Calculated properties

Within r2SCAN shifted to the HSE06 gap, Cs2 H2 O14 P4 Si1 [No. 2] is found to have a refractive index at 589 nm (at 37° from b) of 1.55, a refractive index at 589 nm (at 27° from c) of 1.55 and a refractive index at 589 nm (at 41° from a) of 1.57.
CeZnSbO [P4/nmm] was studied in DFT (r2SCAN), where its states at the Fermi level equals 0.030 per eV per atom.
ordered Cd0.25Zn0.75Se [No. 38] was studied in GW (G0W0 from r2SCAN), where its calculated least direct gap equals 2.28 eV, its quasiparticle weight at valence top equals 0.78, its quasiparticle weight at conduction bottom equals 0.81, its calculated band gap with spin-orbit coupling equals 2.18 eV and its calculated least direct gap with spin-orbit coupling equals 2.18 eV. When Cd0.25Zn0.75Se (alloy, F-43m) is measured, the band gap is 2.46 eV (film, 15 K, photoluminescence).
Within DFT (r2SCAN), BeAl2S4 [I-42m] is found to have a mean Bader charge (Be) of 1.68 e, a mean Bader charge (Al) of 2.35 e and a mean Bader charge (S) of -1.59 e.